crystal & space group & system & measured & functional & remark & result \\
\hline
Rh$_{2}$Cu$_{3}$ & I4/mmm & - & - & PBEsol+DMFT & - & maximum dynamically screened moment of a d shell in the paramagnetic state 0.264 μB; max. d-shell μ$_{inst}$ 1.230 μB; quasiparticle mass enhancement factor m*/m$_{b}$ 1.306 \\
ordered Mg$_{0.5}$Zn$_{0.5}$O & P4/mmm & - & - & LDA & - & E$_{f}$ -2.32 eV atom⁻¹ \\
ordered Ge$_{0.5}$Si$_{0.5}$HfSb & P$\bar{4}$m2 & - & - & r2SCAN & - & mass per unit volume 9.568 g/cc; mean NN distance 2.807 Å; unit cell dimension a 3.765 Å; lattice constant c 8.584 Å; average of the 9 shortest interatomic distances from the Hf site 2.908 Å \\
ordered Ba$_{0.25}$Sr$_{0.75}$AgP$_{0.5}$As$_{0.5}$ & Cm & - & - & PBEsol & - & V/N 24.0 Å³/atom \\
trigonal BaSi$_{2}$ & P$\bar{3}$m1 & - & BaSi2 (Pnma): longitudinal speed of sound = 4.1 km/s (measured sound velocity), Debye temperature = 260 K & PET-OMAD-S (machine-learned potential) & - & elastic constant C$_{44}$ 49.39 GPa; Poisson's ratio from the Hill-averaged bulk and shear moduli 0.234; longitudinal wave speed c$_{L}$ in a polycrystal 4.713 km/s; polycrystalline transverse sound velocity 2.776 km/s; Debye temperature from elastic constants 315.0 K \\
ordered RhCo$_{2}$Al$_{0.5}$Ga$_{2.5}$ & I4/mmm & - & - & optB86b-vdW & doubtful: it includes the strain energy of another functional's geometry & E$_{f}$ -0.47 eV atom⁻¹ \\
Pt2Ni2CuRu3 & Fmmm & +2% biaxial strain in the (001) plane, other dimensions held & - & r2SCAN & - & near-Fermi-level density of states (DOS, window half-width ≈ 0.2 eV) 1.573 states/eV per atom; elastic strain energy 18.10 meV/atom; ⟨σ$_{∥}$⟩ (tension positive) 10.32 GPa \\
Ga3In2Bi5 & I-4m2 & +1.6% biaxial strain in the (100) plane & - & PET-OMat-S (machine-learned potential) & without LO-TO splitting & highest phonon wavenumber at q = 0 (without LO–TO splitting) 166 cm^-1 \\
In$_{6}$P$_{4}$SbAs & Cm & +3% isotropic strain within the (010) plane & - & r2SCAN+SOC & doubtful: so small a gap may close between the k-points & calculated band-gap energy 0.03 eV \\
NbCu & P4/mmm & - & - & PET-OMat-S (machine-learned potential) & - & elastic constant C$_{44}$ 80.36 GPa; Poisson's ratio from the Hill-averaged bulk and shear moduli 0.365; longitudinal wave speed c$_{L}$ in a polycrystal 4.740 km/s; polycrystalline transverse sound velocity 2.184 km/s; Debye temperature from elastic constants 295.9 K \\
Na4Au2PBi & Amm2 & - & - & PBEsol+D3(BJ)-ATM+SOC & - & V/N 22.1 Å³/atom \\
L12 Ni$_{3}$Ge & - & +0.8% uniaxial deformation along [111] & - & LDA & - & lowest optical phonon frequency at Γ (imaginary shown as negative) 168.7 cm^-1 \\